HSE06@PBE gives PbO (P4/nmm, no. 129) a calculated electronic band gap of 2.51 eV. In experiments on it, the band gap is 1.9 eV (tetragonal alpha-PbO, optical measurement).